Calculated properties

rock-salt HfN [Fm-3m]; GGA-PBEsol; density 14.12 g/cm³; mean distance to the nearest neighbour 2.245 Å; lattice constant a 4.490 Å; mean distance from the Hf site to its 6 nearest neighbours 2.245 Å; vs observed: density 14 g/cm³ (theoretical density), a = 4.52 Å (experimental value quoted from Structure Reports)
A15 V$_3$Au; r²SCAN; density 10.25 g/cm³; mean distance to the nearest neighbour 2.491 Å; lattice constant a 4.840 Å; mean distance from the Au site to its 12 nearest neighbours 2.706 Å; vs observed: a = 4.88 Å (A15)
c-BN, uniaxial strain ε = +1.2% along [110]; GGA-PBEsol; density 3.487 g/cm³; mean distance to the nearest neighbour 1.560 Å; shortest distance from B to its first shell of neighbours 1.560 Å; longest distance from B to its first shell of neighbours 1.571 Å; mean transverse strain -0.134 %; vs observed: unstrained BN (cubic, zincblende, F-43m): density 3.48 g/cm³ (theoretical density)
LaB6 [Pm-3m], +2% uniaxial strain along [001]; GGA-PBEsol; density 4.718 g/cm³; mean distance to the nearest neighbour 1.858 Å; shortest distance from La to its first shell of neighbours 3.037 Å; longest distance from La to its first shell of neighbours 3.061 Å; mean transverse strain -0.092 %; vs observed: unstrained LaB6 (Pm-3m): density 4.61 g/cm³ (288 K)
BaGe2 [P-3m1]; GGA-PBEsol; density 5.815 g/cm³; mean distance to the nearest neighbour 2.819 Å; lattice constant a 4.217 Å; lattice constant c 5.239 Å; mean distance from the Ba site to its 6 nearest neighbours 3.258 Å; vs observed: BaGe2 (orthorhombic BaSi2 type, Pnma): density 5.14 g/cm³
Pb2SSe [P3m1]; GGA-PBEsol; density 6.559 g/cm³; mean distance to the nearest neighbour 2.909 Å; lattice constant a 5.037 Å; lattice constant c 6.053 Å; mean distance from the Pb site to its 4 nearest neighbours 2.921 Å
cubic Li$_2$AgSn [No. 216]; GGA-PBEsol; density 5.905 g/cm³; mean distance to the nearest neighbour 2.800 Å; lattice constant a 6.467 Å; mean distance from the Sn site to its 8 nearest neighbours 2.800 Å; vs observed: a = 6.552 Å (Li2EX series)
B1 SrSe, +3% (001) biaxial strain; GGA-PBEsol; density 4.403 g/cm³; mean distance to the nearest neighbour 3.077 Å; shortest distance from Sr to its first shell of neighbours 3.077 Å; longest distance from Sr to its first shell of neighbours 3.195 Å; strain normal to the (001) plane -0.802 %; vs observed: unstrained SrSe (Fm-3m): density 4.54 g/cm³
half-Heusler ScPdSb; GGA-PBEsol; density 7.293 g/cm³; mean distance to the nearest neighbour 2.723 Å; lattice constant a 6.289 Å; mean distance from the Pd site to its 8 nearest neighbours 2.723 Å
NaZnAs [P4/nmm]; GGA-PBEsol; density 4.529 g/cm³; mean distance to the nearest neighbour 2.727 Å; lattice constant a 4.120 Å; lattice constant c 7.054 Å; mean distance from the As site to its 4 nearest neighbours 2.569 Å; vs observed: a = 4.176, c = 7.088 Å (C38)
cubic Cu$_3$Ir [No. 221]; GGA-PBEsol; density 13.12 g/cm³; mean distance to the nearest neighbour 2.578 Å; lattice constant a 3.646 Å; mean distance from Ir to its 12 nearest neighbours 2.578 Å; mean distance from Cu to its 12 nearest neighbours 2.578 Å
trigonal CuIr [No. 164]; GGA-PBEsol; density 16.31 g/cm³; mean distance to the nearest neighbour 2.579 Å; lattice constant a 2.662 Å; lattice constant c 8.481 Å; mean distance from the Cu site to its 12 nearest neighbours 2.621 Å
AlNi [R-3m]; GGA-PBEsol; density 5.837 g/cm³; mean distance to the nearest neighbour 2.482 Å; lattice constant a 2.699 Å; lattice constant c 11.59 Å; mean distance from the Ni site to its 12 nearest neighbours 2.591 Å; vs observed: AlNi (B2, Pm-3m): density 5.9 g/cm³
zincblende CdSe; GGA-PBEsol; density 5.673 g/cm³; mean distance to the nearest neighbour 2.630 Å; lattice constant a 6.074 Å; mean distance from the Cd site to its 4 nearest neighbours 2.630 Å; vs observed: density 5.74 g/cm³ (zincblende, 300 K), a = 6.05 Å (sphalerite, 298 K)
LuCdGe [P63mc]; GGA-PBEsol; density 9.758 g/cm³; mean distance to the nearest neighbour 2.832 Å; lattice constant a 4.652 Å; lattice constant c 6.537 Å; mean distance from the Cd site to its 7 nearest neighbours 2.942 Å
cubic ZrW$_3$N$_4$ [No. 221]; GGA-PBEsol; density 13.98 g/cm³; mean distance to the nearest neighbour 2.181 Å; lattice constant a 4.362 Å; mean distance from the W site to its 6 nearest neighbours 2.181 Å
B2 NiGa [Pm-3m]; GGA-PBEsol; density 8.993 g/cm³; mean distance to the nearest neighbour 2.488 Å; lattice constant a 2.873 Å; mean distance from the Ni site to its 8 nearest neighbours 2.488 Å; vs observed: a = 2.886 Å (B2)
trigonal SrZn$_2$Sb$_2$ [No. 164]; r²SCAN; density 5.635 g/cm³; mean distance to the nearest neighbour 2.832 Å; lattice constant a 4.507 Å; lattice constant c 7.737 Å; mean distance from the Sr site to its 6 nearest neighbours 3.345 Å; vs observed: a = 4.503, c = 7.721 Å (polycrystal)
TaN [P63/mmc]; GGA-PBEsol; density 15.51 g/cm³; mean distance to the nearest neighbour 2.196 Å; lattice constant a 2.943 Å; lattice constant c 5.565 Å; mean distance from the Ta site to its 6 nearest neighbours 2.196 Å; vs observed: a = 3.048, c = 4.918 Å (diffraction); TaN (phase not stated): density 13800 kg/m³
Cu3Au-type Pt$_3$In, -0.5% (001) biaxial strain; GGA-PBEsol; density 18.33 g/cm³; mean distance to the nearest neighbour 2.809 Å; shortest distance from In to its first shell of neighbours 2.809 Å; longest distance from In to its first shell of neighbours 2.825 Å; strain normal to the (001) plane 0.612 %; vs observed: unstrained Pt3In (yixunite, Pm-3m): density 18.33 g/cm³ (given as specific gravity)
rocksalt NaCl, uniaxial strain ε = -1.6% along [110]; GGA-PBEsol; density 2.232 g/cm³; mean distance to the nearest neighbour 2.786 Å; shortest distance from Cl to its first shell of neighbours 2.786 Å; longest distance from Cl to its first shell of neighbours 2.802 Å; mean transverse strain 0.461 %; vs observed: unstrained NaCl (halite, Fm-3m): density 2.17 g/cm³ (from specific gravity)
tetragonal HfVNbN$_3$ [No. 107]; r²SCAN; density 9.536 g/cm³; mean distance to the nearest neighbour 2.107 Å; lattice constant a 3.083 Å; lattice constant c 13.35 Å; mean distance from the V site to its 6 nearest neighbours 2.208 Å
trigonal Zr$_2$TaC$_3$ [No. 164]; GGA-PBEsol; density 9.168 g/cm³; mean distance to the nearest neighbour 2.274 Å; lattice constant a 3.240 Å; lattice constant c 7.960 Å; mean distance from the Ta site to its 6 nearest neighbours 2.242 Å
cubic VFe$_2$In [No. 225]; GGA-PBEsol; density 9.035 g/cm³; mean distance to the nearest neighbour 2.549 Å; lattice constant a 5.886 Å; mean distance from the In site to its 8 nearest neighbours 2.549 Å
CdPbSe2 [P-4m2]; r²SCAN; density 5.808 g/cm³; mean distance to the nearest neighbour 2.750 Å; lattice constant a 4.521 Å; lattice constant c 6.679 Å; mean distance from the Pb site to its 4 nearest neighbours 2.949 Å
tetragonal ordered ZnS$_{0.5}$Te$_{0.5}$ [No. 115]; GGA-PBEsol; density 5.166 g/cm³; mean distance to the nearest neighbour 2.426 Å; lattice constant a 4.051 Å; lattice constant c 5.688 Å; mean distance from the Zn site to its 4 nearest neighbours 2.480 Å
Pt [Fm-3m]; GGA-PBEsol; density 21.63 g/cm³; mean distance to the nearest neighbour 2.767 Å; lattice constant a 3.913 Å; mean distance from the Pt site to its 12 nearest neighbours 2.767 Å; vs observed: density 21.45 g/cm³ (native platinum), a = 3.923 Å (fcc, 298 K, X-ray diffraction)
rhombohedral KSe$_3$Br [No. 160]; r²SCAN; density 3.349 g/cm³; mean distance to the nearest neighbour 2.704 Å; lattice constant a 7.797 Å; lattice constant c 10.05 Å; mean distance from the Se site to its first shell of neighbours 2.407 Å
hexagonal diamond Sn; GGA-PBEsol; density 5.682 g/cm³; mean distance to the nearest neighbour 2.821 Å; lattice constant a 4.603 Å; lattice constant c 7.561 Å; mean distance from the Sn site to its 4 nearest neighbours 2.824 Å; vs observed: Sn (white tin (tetragonal), I41/amd): density 7.31 g/cm³
A15 Nb$_3$Ga; r²SCAN; density 8.432 g/cm³; mean distance to the nearest neighbour 2.655 Å; lattice constant a 5.158 Å; mean distance from the Ga site to its 12 nearest neighbours 2.883 Å; vs observed: a = 5.176 Å (A15)
hexagonal NbMoCo$_6$ [No. 187]; GGA-PBEsol; density 9.975 g/cm³; mean distance to the nearest neighbour 2.454 Å; lattice constant a 5.069 Å; lattice constant c 4.059 Å; mean distance from the Mo site to its 12 nearest neighbours 2.532 Å
hexagonal ordered Zr$_{0.5}$Hf$_{0.5}$N [No. 187]; GGA-PBEsol; density 10.66 g/cm³; mean distance to the nearest neighbour 2.260 Å; lattice constant a 3.145 Å; lattice constant c 5.416 Å; mean distance from the Hf site to its 6 nearest neighbours 2.255 Å